First-principles data

Formula  Symmetry  Theory  Remark  Calculated band gap Eg [eV]  experimental value
ordered Hf1.5Zr2.5N  #72  hybrid DFT (HSE06)  -  0.00  -
BeSrPH  #156  hybrid DFT (HSE06)  -  2.08  -
PbSi3C4  P-43m  hybrid DFT (HSE06)  -  2.84  -
NdPrF6  #5  hybrid DFT (HSE06)  4f levels left out  9.95  -
AgGaV2O7  C2  hybrid DFT (HSE06)  -  3.28  -
W2CuNd6O13Cl5  #2  hybrid DFT (HSE06)  4f levels left out  3.20  -
TiO2  Pbcn  hybrid DFT (HSE06)  -  3.50  TiO2 (phase not stated): band gap = 3.2 eV
CuIn5S8  F-43m  r²SCAN+rVV10  -  0.45  CuIn5S8 (alloy, Fd-3m): band gap = 1.3 eV (optical absorption)
ErGeSe3  R-3  HSE06+D3  4f levels left out  1.91  -
Cd14AuScZr2Ti14O48  R3  hybrid DFT (HSE06)  -  3.51  -
MnSi2  #180  DFT (r2SCAN)  -  0.00  -
LiBrF4  #82  hybrid DFT (HSE06)  -  5.21  -